Task: estimate the HSE result for Cd4SeTe3 (space group I-42m).
Answer: formation energy per atom -0.62 eV per atom

Q: What does r²SCAN give for HP-clinoenstatite MgSiO3 ((001) biaxial strain, ε = -1.5%) (remark: without LO-TO splitting)?
A: The maximum zone-center phonon frequency (no LO-TO splitting) is 1087 cm-1.
As measured, unstrained MgSiO3 (R-3) has a highest zone-centre phonon of 802 cm⁻¹ (powder, 293 K, Raman spectroscopy).

Q: What does r²SCAN give for Hf2MoSiC4 (space group P3m1)?
A: The theoretical band gap is 0.00 eV.

Q: What does SevenNet-0+D3(BJ) (machine-learned potential) give for ordered Hf0.75Ti0.25Se2 (space group P1)?
A: The bulk modulus B0 is 61 GPa.

Task: estimate the GGA-PBEsol result for In2SbTe (space group P4/mmm) (on the lattice of Sc2SbTe).
Answer: ⟨dNN⟩ 2.899 Å and average of the 6 shortest interatomic distances from the In site 2.902 Å

Task: estimate the HSE03 result for Mo3Mn (space group Cmmm).
Answer: magnetization M 0.92 μ_B/atom

Task: estimate the r²SCAN result for Hf2GaP (space group Cmcm) (remark: without LO-TO splitting).
Answer: maximum zone-center phonon frequency (no LO-TO splitting) 408 cm-1

Task: estimate the HSE06+D3(BJ) result for H2AlBr5 (space group P1).
Answer: theoretical band gap 5.54 eV

Task: estimate the GGA-PBEsol result for MoCu3 (space group Pm-3m) (in the MoZn3 lattice).
Answer: magnetization M 0.40 μ_B/atom

Q: What does r²SCAN give for ordered K0.5Na0.5AuTe (space group Amm2)?
A: The volume per atom is 33.2 A^3/atom.

Q: What does r2SCAN0 give for PtSiS (space group Pca21) (pressurized to 15 GPa)?
A: The theoretical direct gap Eg,dir is 3.594 eV.

Task: estimate the PET-OMAD-S (machine-learned potential) result for BaInGeH (space group P3m1) (remark: without LO-TO splitting).
Answer: maximum zone-center phonon frequency (no LO-TO splitting) 965 cm-1

Task: estimate the r²SCAN result for CsAuCaTe2 (space group Cmme).
Answer: effective mass of electrons 0.62 m₀

Task: estimate the rVV10 result for FeF4 (space group Cmmm) (+1.5% [100] uniaxial strain) (remark: not the ground state; doubtful: two programs disagree under rVV10).
Answer: volume per atom 12.6 A^3/atom

Q: What does r2SCAN+rVV10 give for V3Mo5 (space group P4/mmm) (pressurized to 12 GPa)?
A: The volume per atom is 13.9 A^3/atom.

Task: estimate the GGA-PBEsol result for RbK2InCl4 (space group P2/m) ((001) biaxial strain, ε = +1.5%) (remark: without LO-TO splitting).
Answer: maximum zone-center phonon frequency (no LO-TO splitting) 144 cm-1

Q: What does r²SCAN give for ScAlGa (space group Cmcm)?
A: The formation energy per atom is -0.57 eV per atom.

Q: What does AM05 give for Al2S3 (space group I41md)?
A: The maximum phonon frequency at Γ (simulation cell) is 535.3 cm-1.

Q: What does GGA-PBEsol give for BaLa2SnO6 (space group R3) ([0001] axis strained by +3%, remaining dimensions unchanged)?
A: The E_strain is 4.553 meV/atom and the σ (uniaxial, tension positive) is 2.908 GPa.

Task: estimate the r²SCAN result for MgY2Rh (space group P4/mmm).
Answer: volume per atom 24.0 A^3/atom

Task: estimate the GFN1-xTB (tight binding) result for 4H-Ag (space group P63/mmc) (+2.4% uniaxial strain along [11-20], other dimensions held) (remark: without LO-TO splitting).
Answer: maximum zone-center phonon frequency (no LO-TO splitting) 157 cm-1

Q: What does r²SCAN give for MgRh2In (space group Fm-3m)?
A: The average DOS within approximately ±0.2 eV of the Fermi level is 0.318 states/eV per atom.

Q: What does r2SCAN+SOC give for Lu3ScC2F4 (space group Cm)?
A: The theoretical band gap is 1.20 eV.

Q: What does BEEF-vdW give for ordered Rb0.5K0.5CdAs (space group P-3m1)?
A: The formation energy per atom is -0.42 eV per atom.